Calculated properties

According to G₀W₀@r2SCAN, alpha-BiFeO₃ (start: r²SCAN) has an E_g (G0W0/r2SCAN) of 2.85 eV, a minimum direct quasiparticle gap within a single spin channel (G_0W_0, r²SCAN starting point) of 2.91 eV, an exchange splitting of the conduction band minimum from G0W0 on top of r2SCAN of 0.00 eV and a quasiparticle spin splitting of the VB edge in r²SCAN-based G_0W_0 of 0.00 eV. According to G₀W₀@r2SCAN, WBO₃ [R3̄c, #167] (start: r²SCAN) has an E_g (G0W0/r2SCAN) of 2.92 eV, a minimum direct quasiparticle gap within a single spin channel (G_0W_0, r²SCAN starting point) of 2.97 eV, an exchange splitting of the conduction band minimum from G0W0 on top of r2SCAN of 0.00 eV and a quasiparticle spin splitting of the VB edge in r²SCAN-based G_0W_0 of 0.00 eV. According to G₀W₀@r2SCAN, FeF₃ [P6₃22, #182] (start: r²SCAN) has an E_g (G0W0/r2SCAN) of 5.38 eV, a minimum direct quasiparticle gap within a single spin channel (G_0W_0, r²SCAN starting point) of 5.44 eV, an exchange splitting of the conduction band minimum from G0W0 on top of r2SCAN of 0.00 eV and a quasiparticle spin splitting of the VB edge in r²SCAN-based G_0W_0 of 0.00 eV. According to G₀W₀@r2SCAN, Ca3CoN3 [P63/m] (start: r²SCAN) has an E_g (G0W0/r2SCAN) of 1.55 eV, a minimum direct quasiparticle gap within a single spin channel (G_0W_0, r²SCAN starting point) of 1.64 eV, an exchange splitting of the conduction band minimum from G0W0 on top of r2SCAN of 0.00 eV and a quasiparticle spin splitting of the VB edge in r²SCAN-based G_0W_0 of 0.00 eV. At the G₀W₀@r2SCAN level, CuScO₃ [Pnma, #62] (start: r²SCAN) shows an E_g (G0W0/r2SCAN) of 1.56 eV, a minimum direct quasiparticle gap within a single spin channel (G_0W_0, r²SCAN starting point) of 1.62 eV, an exchange splitting of the conduction band minimum from G0W0 on top of r2SCAN of 0.00 eV and a quasiparticle spin splitting of the VB edge in r²SCAN-based G_0W_0 of 0.00 eV. According to G₀W₀@r2SCAN, cubic NiO (start: r²SCAN) has an E_g (G0W0/r2SCAN) of 3.66 eV, a minimum direct quasiparticle gap within a single spin channel (G_0W_0, r²SCAN starting point) of 4.00 eV, an exchange splitting of the conduction band minimum from G0W0 on top of r2SCAN of 0.00 eV and a quasiparticle spin splitting of the VB edge in r²SCAN-based G_0W_0 of 0.00 eV. In the lab, it shows a band gap of 3.7 eV (rock salt). At the G₀W₀@r2SCAN level, CoRh2O4 [Fd-3m] (start: r²SCAN) shows an E_g (G0W0/r2SCAN) of 1.87 eV, a minimum direct quasiparticle gap within a single spin channel (G_0W_0, r²SCAN starting point) of 1.90 eV, an exchange splitting of the conduction band minimum from G0W0 on top of r2SCAN of 0.00 eV and a quasiparticle spin splitting of the VB edge in r²SCAN-based G_0W_0 of 0.00 eV. At the G₀W₀@r2SCAN level, alpha-NiS (start: r²SCAN) shows an E_g (G0W0/r2SCAN) of 1.22 eV, a minimum direct quasiparticle gap within a single spin channel (G_0W_0, r²SCAN starting point) of 1.46 eV, an exchange splitting of the conduction band minimum from G0W0 on top of r2SCAN of 0.00 eV and a quasiparticle spin splitting of the VB edge in r²SCAN-based G_0W_0 of 0.00 eV. Experimentally, it has a band gap of 0.15 eV (hexagonal NiAs-type, low-temperature phase, single crystal, optical reflectivity).